Computed values

Within HISS, the (0001) face of trigonal SnTe2 (P-3m1) (17.1 Å film) is found to have a density of states N(E) averaged over approximately EF ± 0.2 eV of 0.429 states/eV per atom.
Within PBEsol, the (100) surface of Cu2O (P43212) (3.7 Å film) (remark: doubtful: a label or description may not fit the structure that was computed) is found to have a calculated bandgap energy of 0.0 eV. Measurements on bulk Cu2O (cuprite, Pn-3m) find a band gap of 2.06 eV.
Within r²SCAN, monoclinic Cd2Li2KCsO4 (Cm) is found to have a θD from the mean sound velocity of 231.6 K.
Within rVV10, a 2D sheet of hexagonal NbTe2 (P-6m2) (2 layers) is found to have a cleaving energy of 0.5 J m⁻².
Within MACE-MPA-0 (machine-learned potential), Ru at the Ti position (Ru_Ti) in monoclinic TiS3 (P21/m) (1 in 8) (remark: doubtful: it includes the strain energy of another functional's geometry) is found to have a substitution energy E_sub of 4.0 eV.
Within r2SCAN+rVV10, a neutral Se monovacancy (V_Se) (site 5 of 7) in trigonal SnHf3SSe7 (P3m1) (36-atom cell, from the pure elements) (remark: doubtful: it includes the strain energy of another functional's geometry) is found to have a formation enthalpy of 4.1 eV.
A neutral O self-interstitial (O_i) in triclinic MnAg3P2O8 (P-1) (42-atom cell, from the pure elements) was studied in HSE06, where its formation enthalpy equals 2.6 eV.
Within PET-OMAD-S (machine-learned potential), CsCuCdSe2 (Cmme) is found to have a volume per atom of 28 Å^3/atom.
Within GW (G0W0 from r2SCAN), rhombohedral VCr3MgS8 (R3m) is found to have a calculated largest gap near EF of 1.392 eV and a calculated E_LUMO − E_HOMO of 1.392 eV.
Within optB88-vdW, the (11-20) face of rhombohedral PtLa2Ba (R-3m) (4.2 Å film) is found to have a calculated bandgap energy of 0.0 eV.
Neutral antisite Fe on the Ni sublattice (Fe_Ni) in trigonal Ni2Fe (P-3m1) (27-atom cell) was studied in r²SCAN, where its density of states N(E) averaged over approximately EF ± 0.4 eV equals 0.829 states/eV per atom, its degree of spin polarisation around EF equals -66.84 %, its total magnetization of the cell equals 40.48 μB and its largest local spin magnetic moment μ_spin equals 3.092 μB.
Within r2SCAN+D3(BJ), the (110) surface of AgAt (F-43m) (7.0 Å film) is found to have an electron affinity χ of 3.7 eV.
Ti substituting for W (14-fold site) in W (Pm-3n) (3.12% Ti) was studied in r²SCAN, where its length of lattice vector a equals 5.052 angstrom, its mean distance between the dopant and its 14 nearest neighbours equals 2.934 angstrom and its volume change per atom equals -0.057 %.
Within PET-OMat-S (machine-learned potential), the (010) face of orthorhombic InAg3Mg2 (Cmmm) (13.9 Å film) is found to have a surface energy per unit area of 0.6 J m⁻².
ST12 Si was studied in PBEsol, where its volume per atom equals 18 Å^3/atom. When Si (Fd-3m) is measured, the volume is 20.02 Å³/atom (300 K, diffraction).
A neutral As vacancy (site 2 of 3) in Al5As3Sb2 (R3m) (40-atom cell) was studied in r²SCAN, where its average outward relaxation of the first-neighbor shell around the defect equals -0.364 angstrom and its greatest distance moved by any host atom equals 1.026 angstrom.